First-principles data

hybrid DFT (HSE06) run on Li2RuSc3 [P4/mmm, tetragonal] (remark: doubtful) finished: V/N = 20.6 Å3/atom
hybrid DFT (HSE06) run on CGeMo2SiSr [P4mm, tetragonal] finished: density of states within about 0.4 eV of the Fermi energy = 0.281 states/eV per atom, highest zone-center phonon frequency of the computed cell = 726.6 1/cm, formation energy referenced to the P4/mmm phases of SrMo2Si2C and SrMo2Ge2C = -3.669 meV atom⁻¹
M11 run on GaN3Sc2 [I4/mmm, tetragonal], P = 3 GPa finished: calculated smallest valence-to-conduction band gap at the same k-point = 6.992 eV
MACE-MPA-0 (machine-learned potential) run on Al2GaN3 [Imm2, orthorhombic] finished: V/N = 11.0 Å3/atom
hybrid DFT (HSE06) run on CdAlSiN3 [P21] finished: V/N = 11.3 Å3/atom
DFT (r2SCAN) run on AlInN5Sc3 [I4mm, tetragonal] finished: ΔHf = -1.48 eV per atom
DFT (r2SCAN) run on AgO2Sc [P63/mmc, hexagonal], (0001) biaxial strain, ε = +0.5% finished: calculated band gap = 2.59 eV; vs experiment: unstrained AgO2Sc (R-3m): optical gap = 3.8 eV (powder, diffuse reflectance)
rev-vdW-DF2 run on BGaNP [P3m1, trigonal], (10-10) biaxial strain, ε = -3% finished: V/N = 11.3 Å3/atom
PET-OMat-S (machine-learned potential) run on InTi8 [I4/mmm, tetragonal] finished: G_Hill = 38.47 GPa, polycrystalline Young's modulus (Hill) = 102.2 GPa, elastic tensor component C11 = 158.4 GPa, elastic tensor component C12 = 62.65 GPa, elastic tensor component C13 = 85.02 GPa, elastic tensor component C33 = 116.2 GPa
hybrid DFT (HSE06) run on Au2BaCa [P4/mmm, tetragonal] finished: V/N = 28.0 Å3/atom
DFT (LDA) run on AuInSe4 [C2/m, monoclinic] finished: calculated band gap = 0.00 eV
DFT (r2SCAN) run on Ca3LaY3O9 [R3] finished: ΔHf = -3.47 eV per atom